{"formula": "NaTlO2", "sg": "R-3m", "xc": "PET-OMAD-S (machine-learned potential)", "remark": "without LO-TO splitting", "highest optical phonon frequency at Γ [cm-1]": 417}
{"formula": "TiRuGe", "sg": "P4/nmm", "xc": "PBEsol", "remark": "without LO-TO splitting", "highest optical phonon frequency at Γ [cm-1]": 270}
{"formula": "Al3N2P", "sg": "P3m1", "xc": "r²SCAN", "remark": "without LO-TO splitting", "highest optical phonon frequency at Γ [cm-1]": 732}
{"formula": "ScGaAl2N4", "sg": "P-42m", "case": "+3.6% (001) biaxial strain", "xc": "PW91", "remark": "without LO-TO splitting", "highest optical phonon frequency at Γ [cm-1]": 673}
{"formula": "Zr2CB", "sg": "P-3m1", "xc": "PBEsol", "remark": "without LO-TO splitting", "highest optical phonon frequency at Γ [cm-1]": 540}
{"formula": "NbAl", "sg": "I4_1/amd", "xc": "PBEsol", "remark": "without LO-TO splitting", "highest optical phonon frequency at Γ [cm-1]": 339}
{"formula": "SnN3", "sg": "R-3m", "xc": "PET-OMAD-S (machine-learned potential)", "remark": "without LO-TO splitting", "highest optical phonon frequency at Γ [cm-1]": 979}
{"formula": "B2 IrAl", "case": "biaxially strained by -1.5% in the (001) plane, cell otherwise fixed", "xc": "r²SCAN", "remark": "without LO-TO splitting", "highest optical phonon frequency at Γ [cm-1]": 317}
{"formula": "BaMg2Sb2", "sg": "P-3m1", "case": "+0.8% biaxial strain in the (0001) plane", "xc": "PBEsol", "remark": "without LO-TO splitting", "highest optical phonon frequency at Γ [cm-1]": 236}
{"formula": "cubic zinc(II) selenide", "experiment": "highest zone-centre phonon = 205 cm⁻¹ (zinc blende, powder, 300 K, Raman scattering)", "xc": "rSCAN", "remark": "without LO-TO splitting", "highest optical phonon frequency at Γ [cm-1]": 208}
{"formula": "SrCdGe", "sg": "P-6m2", "xc": "PBE", "remark": "without LO-TO splitting", "highest optical phonon frequency at Γ [cm-1]": 180}
{"formula": "In2AlN3", "sg": "I-4m2", "case": "+2.4% uniaxial deformation along [001]", "xc": "PBEsol", "remark": "without LO-TO splitting", "highest optical phonon frequency at Γ [cm-1]": 650}
{"formula": "B2 nickel monoaluminide", "sg": "Pm-3m", "xc": "PET-OMAD-S (machine-learned potential)", "remark": "without LO-TO splitting", "highest optical phonon frequency at Γ [cm-1]": 297}
{"formula": "ZrWSi", "sg": "P3m1", "xc": "PET-OMat-S (machine-learned potential)", "remark": "without LO-TO splitting", "highest optical phonon frequency at Γ [cm-1]": 413}
{"formula": "InBP2", "sg": "R-3m", "xc": "PBE", "remark": "without LO-TO splitting", "highest optical phonon frequency at Γ [cm-1]": 396}
{"formula": "HgCdTe2", "sg": "P-4m2", "xc": "PBEsol", "remark": "without LO-TO splitting", "highest optical phonon frequency at Γ [cm-1]": 147}
{"formula": "BeHgS2", "sg": "P-4m2", "xc": "PBEsol", "remark": "without LO-TO splitting", "highest optical phonon frequency at Γ [cm-1]": 531}
{"formula": "Mo3Al", "sg": "Pm-3m", "xc": "r²SCAN", "remark": "without LO-TO splitting", "highest optical phonon frequency at Γ [cm-1]": 340}
{"formula": "Heusler LiPd2Ge", "sg": "Fm-3m", "case": "-2% uniaxial strain along [001]", "xc": "PBEsol", "remark": "without LO-TO splitting", "highest optical phonon frequency at Γ [cm-1]": 406}
{"formula": "KLi2Sb", "sg": "Fm-3m", "xc": "PET-OMAD-S (machine-learned potential)", "remark": "without LO-TO splitting", "highest optical phonon frequency at Γ [cm-1]": 248}
{"formula": "Ni3InN", "sg": "Pm-3m", "xc": "PBEsol", "remark": "without LO-TO splitting", "highest optical phonon frequency at Γ [cm-1]": 540}
{"formula": "beta-brass (CuZn)", "sg": "Pm-3m", "case": "-1% biaxial strain in the (111) plane", "xc": "PBEsol", "remark": "without LO-TO splitting", "highest optical phonon frequency at Γ [cm-1]": 222}
{"formula": "Cd2ZnS3", "sg": "Imm2", "xc": "PBEsol", "remark": "without LO-TO splitting", "highest optical phonon frequency at Γ [cm-1]": 316}
{"formula": "MoWSi4", "sg": "Cmmm", "xc": "r²SCAN", "remark": "without LO-TO splitting", "highest optical phonon frequency at Γ [cm-1]": 447}
{"formula": "ScGaN2", "sg": "P3m1", "xc": "PBEsol", "remark": "without LO-TO splitting", "highest optical phonon frequency at Γ [cm-1]": 675}
{"formula": "KNaTe", "sg": "P4/nmm", "xc": "r²SCAN+D3(BJ)", "remark": "without LO-TO splitting", "highest optical phonon frequency at Γ [cm-1]": 198}
{"formula": "molybdenum phosphide", "sg": "P-6m2", "case": "-0.5% uniaxial deformation along [11-20]", "experiment": "unstrained MoP (P-6m2): highest zone-centre phonon = 409 cm⁻¹ (single crystal, Raman at room temperature)", "xc": "PBEsol", "remark": "without LO-TO splitting", "highest optical phonon frequency at Γ [cm-1]": 413}
{"formula": "L10 PtZn", "case": "7.5 GPa", "xc": "PBEsol", "remark": "without LO-TO splitting", "highest optical phonon frequency at Γ [cm-1]": 225}
{"formula": "RhO2", "sg": "P42/mnm", "case": "on the lattice of IrO2", "xc": "PBEsol", "remark": "doubtful; without LO-TO splitting", "highest optical phonon frequency at Γ [cm-1]": 705}
{"formula": "CoCuAl3", "sg": "P3m1", "xc": "PBEsol", "remark": "without LO-TO splitting", "highest optical phonon frequency at Γ [cm-1]": 386}
{"formula": "L10 AuCu", "sg": "P4/mmm", "case": "+1% biaxial strain in the (001) plane", "xc": "PBEsol", "remark": "without LO-TO splitting", "highest optical phonon frequency at Γ [cm-1]": 202}
{"formula": "LiGa2", "sg": "Fm-3m", "xc": "PW91", "remark": "without LO-TO splitting", "highest optical phonon frequency at Γ [cm-1]": 368}